| compound | symmetry | system | functional | remark | result | experiment |
|---|---|---|---|---|---|---|
| monoclinic As4Ga3In5P4 | Cm | +1% biaxial strain in the (010) plane | SevenNet-0 (machine-learned potential) | - | V/N 25.8 Å^3/atom | - |
| rhombohedral CuInSn | R3m | - | r²SCAN | - | ΔE_f 0.19 eV/atom | - |
| Ti3MoB4 | R-3m | on the lattice of Ti3CrB4 | r²SCAN | - | calculated band-gap energy 0.00 eV | - |
| triclinic C9H8BrNO2 | P-1 | at 2 GPa | r2SCAN+D4 | doubtful | electron band mass 5.52 m0 | - |
| orthorhombic Lu2O3 | Cmcm | -2% biaxial strain in the (010) plane | r²SCAN | - | longest Lu bond length in the first coordination shell 2.629 angstrom; lattice strain perpendicular to the (010) planes 1.431 % | - |
| rhombohedral O3PbSr | R-3c | - | HSE | - | ΔE_f -1.69 eV/atom | O3PbSr (Pnma): formation enthalpy -949.4 kJ/mol (powder, 298.15 K, isoperibol solution calorimetry in 6M HCl) |
| orthorhombic F3GeI | Cmc2_1 | at 3 GPa | r2SCAN+D3(BJ) | - | V/N 18.7 Å^3/atom | - |
| monoclinic Ag2GeS3 | Cc | - | r²SCAN | - | direction-averaged hole mass m_h (harmonic mean) 0.372 m0 | - |
| monoclinic Bi3La6PS2 | C2/m | - | r2SCAN+SOC | - | DOS within ~0.4 eV of E_F 0.398 states/eV per atom | - |
| monoclinic NiPdSi4Ta2 | Pm | - | LDA | doubtful: it includes the strain energy of another functional's geometry | ΔE_f -0.39 eV/atom | - |
| orthorhombic Cr2O | Pbcn | - | LDA | doubtful: it includes the strain energy of another functional's geometry | ΔE_f -0.83 eV/atom | - |
| orthorhombic PdSi2Zr2 | Immm | +3% uniaxial strain along [010] | LAK | - | calculated band-gap energy 0.00 eV | - |
| triclinic Cu2In2MgS5 | P1 | P1 order | HSE | doubtful: it includes the strain energy of another functional's geometry | ΔE relative to the Cm configuration 21.10 meV/atom | - |
| hexagonal PtSe8Ta2W | P-6m2 | - | HSE06+D3(BJ) | - | calculated band-gap energy 0.00 eV | - |
| tetragonal K4O5W | I4 | +2% biaxial strain in the (110) plane | HSE | - | electron band mass 0.69 m0 | - |
| cubic Co3Si | Pm-3m | spins ferromagnetic | optB86b-vdW | - | magnetic moment per atom 0.25 μB/atom | - |
| Pb4H6Cl10Si4 | P-1 | -3.6% uniaxial strain along [100], other dimensions held | rVV10 | - | E(ε) − E(0) 2.434 meV/atom; σ (uniaxial, tension positive) -0.917 GPa | - |
| tetragonal Fe4Pt3 | I4/mmm | - | GGA-PBEsol | - | magnetic moment per atom 1.75 μB/atom | - |
| monoclinic AsCo4P3S4 | Cm | - | GW (G₀W₀@HSE06) | doubtful | calculated band-gap energy 1.44 eV | - |
| HgZnSe2 | P63mc | - | LDA | without LO-TO splitting | highest optical phonon frequency at Γ 236 1/cm | - |
| monoclinic Rh7Sn3 | C2/m | +3% uniaxial strain along [010] | AM05 | - | DOS within ~0.2 eV of E_F 0.774 states/eV per atom | - |
| orthorhombic CrHf2N4Ti | Pmm2 | +1.6% biaxial strain in the (100) plane, other dimensions held | GGA-PBEsol | - | average nearest-neighbor distance 2.141 angstrom; shortest N–X distance (X in the first shell) 2.073 angstrom; longest N bond length in the first coordination shell 2.264 angstrom | - |
| tetragonal BrCs2F6Fe | I4/mmm | spins ferromagnetic | r²SCAN | - | highest spin moment of any atom 4.218 μ_B | - |
| hexagonal CuLuO2 | P6_3/mmc | - | HSEsol | - | calculated smallest direct gap 4.090 eV | - |